DFT results

Sr<sub>2</sub>Bi<sub>2</sub>Te<sub>5</sub> (P-3m1) was studied in Boltzmann equation in the hybrid HSE06+D3 (remark: relaxed again to a volume 9% smaller than its try's), where its ratio of the best direction's lattice thermal conductivity to the worst's at 300 K by the Boltzmann equation in HSE06 equals 1.67, its share of the lattice thermal conductivity that is tunnelling between modes at 300 K by the Boltzmann equation in HSE06 equals 5.90 %, its mean width of the phonons, as a share of their frequency, at 300 K by the Boltzmann equation in HSE06 equals 1.34 %, its lattice thermal conductivity in its worst direction at 300 K by the Boltzmann equation in HSE06 equals 1.71 W/(m K) and its mean lattice thermal conductivity in HSE06 at 300 K equals 2.47 W/(m K).
SrAl<sub>9</sub>ZrO<sub>15</sub>(BO<sub>3</sub>) (P6<sub>3</sub>/m) was studied in HSE, where its computed band gap equals 6.64 eV.
LuMoO4 (P-1) (temperature: 300) was studied in r²SCAN, where its lattice thermal conductivity in its best direction at 300 K by the Boltzmann equation in r2SCAN equals 9.82 W/(m K), its mean lattice thermal conductivity with one isotope of each element at 300 K by the Boltzmann equation in r2SCAN equals 7.81 W/(m K), its share of the heat-carrying phonons' scattering that is by four-phonon collisions at 300 K by the Boltzmann equation in r2SCAN equals 3.7 %, its free path beyond which half of the heat is carried at 300 K by the Boltzmann equation in r2SCAN equals 42.6 nm, its lattice thermal conductivity along a at 300 K by the Boltzmann equation in r2SCAN equals 8.41 W/(m K) and its lattice thermal conductivity along b at 300 K by the Boltzmann equation in r2SCAN equals 7.96 W/(m K).
Within r²SCAN, orthorhombic Ru<sub>2</sub>Ge<sub>3</sub> is found to have a lattice thermal conductivity in its best direction at 300 K by the Boltzmann equation in r2SCAN of 3.19 W/(m K) and a share of the lattice thermal conductivity in r2SCAN at 300 K that is left in grains of 50 nm of 66.7 %.
Measurements on CsYHgSe3 (Cmcm) find a band gap of 2.54 eV (single crystal, (001) face, single-crystal optical absorption) and a density of 5.954 g/cm³ (orthorhombic, calculated from X-ray cell). CsYHgSe<sub>3</sub> (Cmcm) was studied in HSE, where its computed least direct gap equals 2.33 eV, its density equals 5.66 g/cm³ and its energy above competing phases equals -11 meV/atom.
Within r²SCAN+DMFT at 600 K with a fixed double counting, paramagnetic, with an assumed rate for phonons, CuAu-I-type MnPd is found to have a resistivity at 600 K by DMFT of 115 μΩ cm and a paramagnet's Seebeck coefficient at 600 K by DMFT of 24 μV/K.
MgZn4Te5 (P3m1) was studied in HSE06, with r²SCAN's spin-orbit correction, where its computed band gap in the photodiode equals 1.96 eV.
ZnInAsSe (Pmn2<sub>1</sub>) (temperature: 300, mass of: In, mass: 25.0) was studied in Boltzmann equation in r²SCAN, with In's mass set to 25, where its share of the lattice thermal conductivity that is tunnelling between modes at 300 K by the Boltzmann equation in r2SCAN, with one element's mass changed equals 0.74 %, its share of the heat-carrying phonons' scattering that is by four-phonon collisions at 300 K by the Boltzmann equation in r2SCAN, with one element's mass changed equals 13.3 %, its free path beyond which half of the heat is carried at 300 K by the Boltzmann equation in r2SCAN, with one element's mass changed equals 140.4 nm, its lattice thermal conductivity along a at 300 K by the Boltzmann equation in r2SCAN, with one element's mass changed equals 11.02 W/(m K), its lattice thermal conductivity along b at 300 K by the Boltzmann equation in r2SCAN, with one element's mass changed equals 12.16 W/(m K) and its lattice thermal conductivity along c at 300 K by the Boltzmann equation in r2SCAN, with one element's mass changed equals 10.63 W/(m K).